{"compound": "Ge4SSe3", "space_group": "Pm", "system": "+0.5% uniaxial deformation along [001]", "method": "GLLB-SC", "electron effective mass m* [m₀]": 0.27}
{"compound": "Co6Pd", "space_group": "C2/m", "system": "under biaxial strain of -3% in the (100) plane, other dimensions fixed", "method": "WC", "DOS near EF (about ±0.2 eV) [states/eV per atom]": 1.004, "spin polarization near EF [%]": -67.75, "highest spin moment of any atom [μ_B]": 1.639}
{"compound": "WMo3S8", "space_group": "Pmm2", "system": "(010) biaxial strain, ε = +1%", "method": "HSE06@PBE", "calculated direct band gap [eV]": 1.951}
{"compound": "Nb3MoS8", "space_group": "Pmm2", "system": "+2% uniaxial strain along [001], other dimensions held", "method": "rev-vdW-DF2", "calculated band gap Eg [eV]": 0.00}
{"compound": "titanium mononitride", "system": "(110) biaxial strain, ε = +1%", "method": "DFT-r2SCAN", "DOS near EF (about ±0.2 eV) [states/eV per atom]": 0.418, "mean carrier speed at the Fermi energy [10⁵ m/s]": 7.144, "strain-induced change in total energy [meV atom⁻¹]": 3.455, "average in-plane normal stress (+ tensile, − compressive) [GPa]": 5.971}
{"compound": "In3GaN4", "space_group": "P63mc", "method": "DFT (LDA)", "remark": "doubtful: it includes the strain energy of another functional's geometry", "energy relative to the Pm phase [meV atom⁻¹]": -17.43}
{"compound": "MgSnP2", "space_group": "Ima2", "method": "DFT-PBE", "formation enthalpy [eV atom⁻¹]": 0.09}
{"compound": "Ba2ZrTiO6", "space_group": "Fm-3m", "method": "DFT-PBEsol", "ρ [g cm⁻³]": 6.246, "⟨dNN⟩ [Å]": 2.174, "lattice parameter a [Å]": 8.154, "average nearest-neighbor distance at the 3-coordinate Ba site [Å]": 2.883}
{"compound": "In4AlP3Sb2", "space_group": "Cm", "method": "PET-OMat-S+D3(BJ) (machine-learned potential)", "compression modulus [GPa]": 55}
{"compound": "InGaSc2N4", "space_group": "R3m", "system": "(0001) biaxial strain, ε = -3%", "method": "DFT-PBE", "direction-averaged hole mass mh (harmonic mean) [m₀]": 0.565, "strain-induced change in total energy [meV atom⁻¹]": 23.72, "average in-plane normal stress (+ tensile, − compressive) [GPa]": -9.068}
{"compound": "KYS2", "space_group": "R-3m", "system": "+1.5% axial strain along [11-20] at fixed cross-section", "method": "PET-OMat-S (machine-learned potential)", "strain-induced change in total energy [meV atom⁻¹]": 1.633, "tension-positive uniaxial stress [GPa]": 1.309}
{"compound": "HfZr3CN3", "space_group": "P3m1", "system": "+1.5% shear deformation between [1-100] and [0001]", "method": "DFT-PBEsol", "DOS near EF (about ±0.2 eV) [states/eV per atom]": 0.264, "strain-induced change in total energy [meV atom⁻¹]": 1.077, "τ_shear [GPa]": 1.917}
{"compound": "body-centered tetragonal zinc(II) oxide", "system": "(001) biaxial strain, ε = +1%", "method": "DFT-PBE", "lowest zone-centre optic mode frequency (negative when imaginary) [cm-1]": 60.28}
{"compound": "fluorite calcium fluoride", "system": "-0.5% uniaxial deformation along [001]", "observed": "unstrained CaF2 (fluorite, Fm-3m): highest zone-centre phonon = 320 cm⁻¹ (Raman spectroscopy)", "method": "MACE-MPA-0 (machine-learned potential)", "remark": "without LO-TO splitting", "highest phonon wavenumber at q = 0 (without LO–TO splitting) [cm-1]": 293}
{"compound": "NaMoO3", "space_group": "R-3c", "system": "started as R3c", "method": "DFT-PBEsol", "DOS near EF (about ±0.2 eV) [states/eV per atom]": 0.216}
{"compound": "HgMg3S2Te2", "space_group": "P3m1", "method": "PET-OMat-S (machine-learned potential)", "elastic stiffness c44 [GPa]": 12.57}
{"compound": "FeNiO2", "space_group": "P4/mmm", "method": "DFT-r2SCAN", "remark": "doubtful: it includes the strain energy of another functional's geometry", "formation enthalpy [eV atom⁻¹]": -1.15}
{"compound": "Mg2Pb", "space_group": "Fm-3m", "system": "+1.5% uniaxial strain along [001]", "method": "DFT-PBEsol", "remark": "without LO-TO splitting", "highest phonon wavenumber at q = 0 (without LO–TO splitting) [cm-1]": 205}
{"compound": "Rb2S3", "space_group": "Cmc21", "system": "on the lattice of Cs2S3", "method": "DFT-HSE06", "calculated direct band gap [eV]": 2.468}
{"compound": "Ge2Si", "space_group": "P3m1", "method": "rSCAN", "calculated direct band gap [eV]": 1.052}
{"compound": "MoAl3", "space_group": "I4/mmm", "observed": "MoAl3 (Cm): volume = 15.11 Å³/atom (diffraction)", "method": "DFT (LDA)", "cell volume per atom [Å³ per atom]": 14.6}
{"compound": "anatase (titania)", "system": "+1% uniaxial deformation along [001]", "method": "GFN1-xTB (tight binding)", "lowest zone-centre optic mode frequency (negative when imaginary) [cm-1]": -93.92}
{"compound": "Mo3Mn3IrPd", "space_group": "Pm", "method": "PET-OMat-S (machine-learned potential)", "formation enthalpy [eV atom⁻¹]": -0.01}
{"compound": "Mg2SnSiN4", "space_group": "I-4", "system": "(100) biaxial strain, ε = -3%", "method": "MACE-MPA-0+D3(BJ) (machine-learned potential)", "strain-induced change in total energy [meV atom⁻¹]": 13.55, "average in-plane normal stress (+ tensile, − compressive) [GPa]": -6.053}
{"compound": "MnCo6Pt", "space_group": "P4/mmm", "system": "+0.75% biaxial strain in the (100) plane", "method": "MACE-MPA-0 (machine-learned potential)", "cell volume per atom [Å³ per atom]": 11.9}
{"compound": "Co2NiCu", "space_group": "R3m", "system": "(10-10) biaxial strain, ε = +2.4%", "method": "EAM (force field)", "cell volume per atom [Å³ per atom]": 11.6}
{"compound": "tetragonal perovskite lead titanium oxide", "observed": "volume = 12.66 Å³/atom (90 K, diffraction)", "method": "DFT-PBEsol", "remark": "doubtful: it relaxed to a cell whose proportions differ from the given one's by over 8%", "cell volume per atom [Å³ per atom]": 12.7}
{"compound": "GePbCSn", "space_group": "P3m1", "method": "DFT-PBEsol", "DOS near EF (about ±0.2 eV) [states/eV per atom]": 0.311}
{"compound": "Pb3SnRu2O9", "space_group": "P4/mmm", "system": "(001) biaxial strain, ε = +3%", "method": "DFT-PBEsol", "DOS near EF (about ±0.4 eV) [states/eV per atom]": 0.393, "spin polarization near EF [%]": -2.39, "highest spin moment of any atom [μ_B]": 0.939, "strain-induced change in total energy [meV atom⁻¹]": 23.04, "average in-plane normal stress (+ tensile, − compressive) [GPa]": 9.250}
{"compound": "TiNbSi4", "space_group": "F222", "method": "DFT-r2SCAN", "DOS near EF (about ±0.2 eV) [states/eV per atom]": 0.241}
{"compound": "zeta phase FeZn13", "system": "(001) biaxial strain, ε = +0.8%", "method": "DFT-PBEsol", "calculated band gap Eg [eV]": 0.00}
{"compound": "TaMo3S5Te3", "space_group": "Pm", "method": "r2SCAN+rVV10", "DOS near EF (about ±0.4 eV) [states/eV per atom]": 0.281}